Calculated properties

Sn3GeSSe7, isolated sheet, biaxially strained in plane by +1% | PBE+D3(BJ) | hole mass (harmonic mean over directions) 0.343 m_e
MgCd2ZnS4 (P3m1, #156), ordered, space group P3m1, 30% unlike pairs | HSE06@PBE | calculated band gap 2.55 eV
MoSe2, isolated sheet, biaxially strained in plane by -1% | HSE06@PBE | electron affinity 3.37 eV
cubic perovskite SrNbO3 (Pm-3m), -1.5% uniaxial strain along [110] | PET-OMAD-S (machine-learned potential) | lowest optical phonon at the zone centre (negative if imaginary) 66.99 cm⁻¹
CsKF2 (P4/mmm) | DFT-PBEsol | electron effective mass 0.48 m_e
Sc3YN (Pm-3m, #221) | MACE-MPA-0 (machine-learned potential) | bulk modulus 63 GPa
GaAlN2 (Pm, #6) | DFT-PBE (remark: without LO-TO splitting) | highest zone-center phonon 781 cm-1
TiSiO4 (I-4) | rigid-ion Morse (force field) | lowest optical phonon at the zone centre (negative if imaginary) 80.70 cm⁻¹
Li4Ti3Mn5O16 (Cm, #8) | PBE+U | formation energy -2.55 eV/atom
Ni4Sn3Si (Pm, #6) | DFT-PBEsol | volume 15.2 Å³/atom
pyrochlore Lu2Ti2O7 (Fd-3m) | DFT-PBEsol | Poisson's ratio (Hill average) 0.280 | longitudinal speed of sound in a polycrystal 6.799 km/s | transverse speed of sound in a polycrystal 3.759 km/s | elastic Debye temperature 556.7 K
ScTiN2 (P4/mmm, #123), ordered, space group P4/mmm, 67% unlike pairs | DFT-PBEsol | calculated band gap 0.00 eV
TiAgAl2 (P3m1, #156) | DFT (r2SCAN) | density of states within about 0.2 eV of the Fermi level 0.903 states/eV per atom
beta-Mo2N, under biaxial strain of -1.2% in the (001) plane | CHGNet 0.3.0 (machine-learned potential) | volume 12.2 Å³/atom [experiment: unstrained Mo2N (I41/amd): volume 11.76 Å³/atom (diffraction)]
HfTi4N5 (I4/m, #87) | vdW-DF-cx | density of states within about 0.2 eV of the Fermi level 0.417 states/eV per atom
Ti2YAl3O9 (Cmmm) | DFT-PBE | density 4.537 g/cm³ | mean distance to the nearest neighbour 1.895 Å | lattice constant a 5.190 Å | lattice constant b 15.79 Å | lattice constant c 3.659 Å | mean distance from the Ti site to its 12 nearest neighbours 2.596 Å
rock-salt ZrC (Fm-3m), at 20 GPa | DFT-PBEsol | volume 11.8 Å³/atom [experiment: ZrC (Fm-3m) at ambient pressure: volume 12.98 Å³/atom (298 K, diffraction)]
HfTi3Si4 (P2_1/m, #11), -2.25% uniaxial deformation along [100] | DFT-PBE | volume 15.3 Å³/atom
CdZnS2 (R3m, #160) | PET-OMAD-S (machine-learned potential) | volume 21.9 Å³/atom
beta-Ge3N4 (P6_3/m, #176), under biaxial strain of +0.5% in the (0001) plane | DFT-PBEsol | lattice constant a 8.097 Å | lattice constant c 3.078 Å | density 5.206 g/cm³ | mean distance to the nearest neighbour 1.842 Å | shortest distance from Ge to its first shell of neighbours 1.841 Å | longest distance from Ge to its first shell of neighbours 1.856 Å [experiment: unstrained Ge3N4 (rhombohedral, R-3): density 5.25 g/cm³ (pycnometry); unstrained Ge3N4 (β, P63/m): a = 8.038, c = 3.074 Å]
YScInN3 (P3m1) | DFT-PBE | lattice constant a 3.357 Å | lattice constant c 8.045 Å | density 6.149 g/cm³ | mean distance to the nearest neighbour 2.332 Å | shortest distance from Y to its first shell of neighbours 2.388 Å | longest distance from Y to its first shell of neighbours 2.397 Å
Fe9NiPd2 (P4/mmm, #123) | DFT-PBEsol | magnetic moment 2.13 μB/atom
RuPdTi2Ge4 (Pm) | DFT-PBE | density of states within about 0.2 eV of the Fermi level 0.636 states/eV per atom
Al3V3N8 (P-6, #174), under +0.75% shear between [1-100] and [0001] | AM05 (remark: doubtful) | density of states within about 0.4 eV of the Fermi level 0.164 states/eV per atom
AlNbO4 (P-4m2) | DFT-PBEsol | mean electronic relative permittivity 6.128 | long-wavelength refractive index (mean over directions) 2.475 | birefringence (extraordinary less ordinary index) -0.376
Zr3TiN2 (Imma, #74), Imm2 atomic arrangement | PET-MAD-S 1.6 (machine-learned potential) | formation energy -1.40 eV/atom
BAlAsSb (R3m) | DFT-PBE | density 4.514 g/cm³ | mean distance to the nearest neighbour 2.344 Å | lattice constant a 3.875 Å | lattice constant c 19.90 Å | mean distance from the B site to its 4 nearest neighbours 2.312 Å
Hf2TiO6 (I4/mmm, #139), under 4 GPa pressure | DFT-PBEsol | volume 10.0 Å³/atom
Cd2Zn2S3Se (R3m, #160) | Stillinger-Weber (force field) | bulk modulus 75 GPa
Ni9Al2Ge (P4/mmm, #123), under biaxial strain of +1.5% in the (100) plane | DFT-PBEsol | calculated band gap 0.00 eV
InCuSe (Cmme, #67) | DFT (LDA) | density of states at the Fermi level 0.246 states/eV per atom
Sr5Co2V3O14 (P-3m1, #164) | PBE+U | largest spin moment on one atom 2.620 μB